## In8Al2P8BiSb (No. 6), -2% (010) biaxial strain
vdW-DF2 results
elastic strain energy: 6.136 meV/atom
half-trace of the in-plane stress tensor (compression negative): -1.783 GPa

## Zn4Mg3Se3Te4 (R3m)
r2SCAN results
calculated electronic band gap: 1.0 eV

## Ba2MgSeO6 (No. 225)
DD-r2SCANH results
calculated minimum direct energy gap: 3.409 eV
median optical excitation energy: 12.22 eV

## CoPtRh3Al3 (No. 99)
r2SCAN results
ΔEf: -0.7 eV atom⁻¹

## PaRu2In (Fm-3m)
PET-MAD-S 1.6 (machine-learned potential) results
frequency of the lowest Γ-point optical mode (negative values denote imaginary frequencies): 109.3 cm⁻¹

## MoSn3S7Te (No. 156)
MS2 results
remark: doubtful: it includes the strain energy of another functional's geometry
ΔEf: -0.4 eV atom⁻¹

## Ag3NbSe3Te (R3m)
PBEsol results
calculated electronic band gap: 1.2 eV

## Fe7Ni2 (No. 162)
PBEsol results
remark: doubtful: the cell isn't fully relaxed
volume: 10 Å^3/atom

## Li2ScAlO4 (No. 166)
PBEsol results
me*: 0.55 m0

## Sr3Sc2HfO9 (P-3m1)
MACE-MPA-0 (machine-learned potential) results
volume: 14 Å^3/atom

## Fe9Al2Ga (No. 15)
MACE-MPA-0 (machine-learned potential) results
volume: 12 Å^3/atom

## Ti2NbSb (No. 40)
PET-OMAD-S (machine-learned potential) results
ΔEf: -0.4 eV atom⁻¹

## AcCuTeO6 (No. 149)
mBEEF results
volume: 14 Å^3/atom

## CaY2ZrO6 (No. 146), strained +4.5% in shear between [0001] and [11-20]
HSE06 results
mean nearest-neighbour distance: 2.147 Å
shortest Ca nearest-neighbour distance: 2.264 Å
longest Ca–X distance (X = first-shell neighbor): 2.543 Å

## LaHfNO2 (Imma), at 2.5 GPa
PBEsol results
remark: doubtful
hole effective mass mh* harmonically averaged over directions: 0.491 m0

## VZnCd2Sn3 (No. 12)
PBEsol results
remark: not the ground state
volume: 22 Å^3/atom

## Sc4AsSe3 (Cmmm), +3% uniaxial strain along [010]
SevenNet-l3i5 (machine-learned potential) results
elastic strain energy: 6.845 meV/atom
uniaxial normal stress (compression negative): 3.453 GPa

## Mg3HgZn4Se8 (No. 156)
MGGAC results
calculated electronic band gap: 1.8 eV

## Nb7Ru (No. 139)
PBEsol results
near-Fermi-level density of states (DOS, window half-width ≈ 0.2 eV): 0.788 states/eV per atom
VRH shear modulus G: 68.84 GPa
Hill-averaged Young's modulus: 185.5 GPa
second-order elastic constant C11: 291.9 GPa
second-order elastic constant C12: 182.6 GPa
second-order elastic constant C13: 139.1 GPa

## La4SbP2Te (No. 10)
HSE06 results
volume: 31 Å^3/atom

## CrTe2 (No. 58), ε_biax = +1% in the (001) plane, all other strains zero
HSE06 results
remark: not the ground state
calculated electronic band gap: 0.0 eV

## BaCaAsH (P63mc), on the lattice of BaCaPH
GW (G0W0 from HSE06) results
calculated minimum direct energy gap: 2.893 eV

## LaRhAl4Si2 (No. 123)
PBEsol results
remark: without LO-TO splitting
maximum zone-center phonon frequency (no LO-TO splitting): 462 cm⁻¹

## Mn (No. 225), pressurized to 10 GPa
WC results
volume: 10 Å^3/atom
experiment: Mn (I-43m) at ambient pressure: volume = 12.20 Å³/atom (diffraction)

## Ti2Ir (No. 140)
vdW-DF2 results
near-Fermi-level density of states (DOS, window half-width ≈ 0.2 eV): 1.307 states/eV per atom

## InGaB2Sb4 (No. 1)
PBEsol results
calculated electronic band gap: 0.0 eV

## VTl2F4 (I4/mmm), -1% biaxial strain in the (110) plane
PBEsol+DMFT results
long-time d-shell moment in the paramagnet (maximum over sites): 2.957 μ_B
max. d-shell μ_inst: 2.998 μ_B

## orthorhombic PdSn
r2SCAN results
near-Fermi-level density of states (DOS, window half-width ≈ 0.4 eV): 0.250 states/eV per atom

## Nb2CoIrPt8 (No. 115)
SevenNet-l3i5 (machine-learned potential) results
ΔEf: 0.0 eV atom⁻¹

## A15 V3Pd (No. 223), +0.5% [111] uniaxial strain
MEAM (force field) results
elastic strain energy: 0.194 meV/atom
uniaxial normal stress (compression negative): 0.871 GPa

## Ni6CuAgIn4 (No. 139)
PBEsol results
volume: 14 Å^3/atom

## K5CuBi2 (No. 166)
r2SCAN results
ΔEf: -0.4 eV atom⁻¹